HSE06 run on Ba4SnSbI (Imma) finished: calculated band gap Eg = 0.43 eV
HSE06 run on sodium orthoniobate (P-43m) finished: calculated band gap Eg = 5.52 eV
DD-r2SCANH with spin-orbit coupling run on BiCl6Y (P-3) finished: calculated band gap Eg = 4.30 eV
r2SCAN run on O9PbW3 (Cmcm) finished: calculated band gap Eg = 0.00 eV
an optimally tuned hybrid run on F2LiNa (Fd-3m) finished: calculated band gap Eg = 13.44 eV
r2SCAN run on AgBS2 (I-42d) finished: calculated band gap Eg = 2.35 eV
HSE06 run on Mn2CrSe3 (P63/mcm) finished: calculated band gap Eg = 0.51 eV
HSE06 run on Cs3TlF6 (I4/mmm) finished: calculated band gap Eg = 5.12 eV
r2SCAN+U run on Ba2Co2O5 (C2/c) finished: calculated band gap Eg = 1.81 eV
G0W0 with spin-orbit coupling run on elpasolite Cs2NaLuBr6 (Fm-3m) finished: calculated band gap Eg = 7.12 eV
HSE06 run on As2B3CuS2 (Pmn2_1) finished: calculated band gap Eg = 0.58 eV
r2SCAN run on Na2WF8 (I422), no spin finished: calculated band gap Eg = 3.91 eV
G0W0 with spin-orbit coupling run on NaBiO2 (C2/c) finished: calculated band gap Eg = 2.52 eV
r2SCAN+U+rVV10 run on cesium tetraiodoferrate(III) (I-4) finished: calculated band gap Eg = 1.66 eV
r2SCAN+rVV10 run on BCa2N5 (R-3m) finished: calculated band gap Eg = 2.87 eV
HSE06 run on LiLuO2 (R-3m) finished: calculated band gap Eg = 6.04 eV
HSE06 run on Hf2N3Na (Cmc2_1) finished: calculated band gap Eg = 3.63 eV
HSE06 run on PtTe2 (P-3m1) finished: calculated band gap Eg = 0.00 eV; vs expt.: PtTe2 (1T monolayer, P-3m1): band gap 0.51 eV (monolayer, film, scanning tunneling spectroscopy)
r2SCAN run on F4HV (C2/m) finished: calculated band gap Eg = 0.91 eV
DD-r2SCANH with spin-orbit coupling run on CO2Se2Y4 (R-3m) finished: calculated band gap Eg = 1.44 eV
r2SCAN run on K4Nb4O17V2 (P3m1) finished: calculated band gap Eg = 2.07 eV
r2SCAN+U+rVV10 run on Fe5O3Cl9 (Amm2) finished: calculated band gap Eg = 1.56 eV
r2SCAN run on palladium(II) oxide (Fm-3m) finished: calculated band gap Eg = 0.47 eV; vs expt.: PdO (P42/mmc): optical gap 0.6 eV (298 K, diffuse reflectance)
r2SCAN run on Cu4EuO4Sr (I-4m2) finished: calculated band gap Eg = 0.00 eV